DFT results

r2SCAN run on rhombohedral RbIF2 (space group R-3m, rhombohedral) (remark: doubtful: it includes the strain energy of another functional's geometry) finished: enthalpy of formation = -1.99 eV atom⁻¹
PBEsol run on trigonal Si2CGe (space group P3m1, trigonal), biaxial ε∥ = +3%, (0001) plane finished: a-axis length = 3.595 Å, unit-cell parameter c = 5.886 Å, crystallographic density Dx = 3.548 g/cm3, mean nearest-neighbour distance = 2.070 Å, shortest Ge–X distance (X in the first shell) = 2.164 Å, maximum first-shell Ge–neighbour separation r_max = 2.164 Å
SevenNet-l3i5 (machine-learned potential) run on orthorhombic ordered Ba0.5Sr0.5ZrO3 (space group Amm2, orthorhombic), uniaxial ε_[001] = +1%, ε⊥ = 0 finished: E_strain = 1.041 meV per atom, axial stress under uniaxial loading (tensile positive) = 2.177 GPa
PET-OMat-S+D3(BJ) (machine-learned potential) run on hexagonal ordered InSe0.5S0.5 (space group P-6m2, hexagonal), P-6m2-type order, 0% pairs of dissimilar atoms finished: average volume per atom = 27.9 A^3/atom
MACE-MPA-0+D3(BJ) (machine-learned potential) run on monoclinic Nb2TaLi3O9 (space group Cm, monoclinic) (remark: without LO-TO splitting) finished: ω_max(Γ) = 904 cm^-1
revTPSS run on tetragonal MoVN2 (space group P4/mmm, tetragonal), under 9 GPa pressure (remark: doubtful) finished: mean magnitude of the group velocity on the Fermi surface = 3.976 10⁵ m/s, largest on-site spin moment = 0.760 μ_B
r2SCAN run on tetragonal V2LaLiO7 (space group I-4m2, tetragonal), +1% [110] uniaxial strain finished: E_strain = 0.931 meV per atom, axial stress under uniaxial loading (tensile positive) = 2.067 GPa
PBE run on monoclinic Mo2NbZr (space group P2/m, monoclinic) finished: average volume per atom = 17.7 A^3/atom
r2SCAN run on rhombohedral Ru8HfSc3 (space group R3m, rhombohedral) finished: enthalpy of formation = -0.38 eV atom⁻¹
SevenNet-l3i5 (machine-learned potential) run on tetragonal zirconium(IV) oxide, biaxial ε∥ = +2.4%, (001) plane finished: average volume per atom = 12.2 A^3/atom [measured: unstrained ZrO2 (P42/nmc): volume 11.13 Å³/atom (diffraction)]
PBEsol run on orthorhombic Al2TlKF8 (space group Cmmm, orthorhombic) finished: directional harmonic mean hole mass ⟨1/mh*⟩⁻¹ = 1.455 mₑ
r²SCAN+rVV10 run on monoclinic Ge2BiSb3Te8 (space group Pm, monoclinic) finished: enthalpy of formation = 0.02 eV atom⁻¹
PBEsol run on antiperovskite SnCa3O (space group Pm-3m, cubic) finished: K0 = 60 GPa
MS2 run on trigonal Al3PAs2 (space group P3m1, trigonal) finished: directional harmonic mean hole mass ⟨1/mh*⟩⁻¹ = 0.349 mₑ
PBEsol run on HfTe2, sheet finished: density of states within about 0.2 eV of the Fermi energy = 0.303 states/eV per atom, average in-plane Young's modulus Y2D = 45.42 N/m
r2SCAN run on cubic cesium hexafluorostannate(IV) (space group Fm-3m, cubic) (remark: without LO-TO splitting) finished: ω_max(Γ) = 559 cm^-1
EAM (force field) run on hcp Cu (space group P63/mmc), +2% biaxial strain in the (0001) plane, other dimensions held (remark: without LO-TO splitting) finished: ω_max(Γ) = 248 cm^-1
HSE06 run on CaIn2Te4 (space group I-4) finished: calculated direct gap Eg,dir = 2.067 eV
PBE run on orthorhombic Ni4Co2FeMn (space group Pmm2, orthorhombic), uniaxial ε_[100] = +2%, ε⊥ = 0 finished: mean nearest-neighbour distance = 2.487 Å, shortest Co–X distance (X in the first shell) = 2.467 Å, maximum first-shell Co–neighbour separation r_max = 2.557 Å
HSE06@PBE run on anatase-type tin(IV) oxide finished: calculated direct gap Eg,dir = 3.320 eV [measured: SnO2 (rutile, P42/mnm): band gap 3.8 eV (powder, UV-vis-NIR diffuse reflectance)]
PET-OMat-S (machine-learned potential) run on fluorite-type lutetium dihydride (space group Fm-3m, cubic), biaxial ε∥ = -1%, (001) plane finished: average volume per atom = 10.4 A^3/atom [measured: unstrained LuH2 (Fm-3m): volume 10.62 Å³/atom (diffraction)]
PET-MAD-S 1.6 (machine-learned potential) run on monoclinic Pb2AsPS6 (space group C2/m, monoclinic) finished: enthalpy of formation = -0.14 eV atom⁻¹
LDA run on spinel CdY2S4 finished: conduction-band effective mass = 0.21 mₑ
SCAN run on RuCo2NiSi8 (space group P2/m), +1% biaxial strain in the (001) plane, other dimensions held (remark: doubtful: the average over energy may be far from the value at the Fermi level itself, and can even change the other way) finished: density of states within about 0.4 eV of the Fermi energy = 0.324 states/eV per atom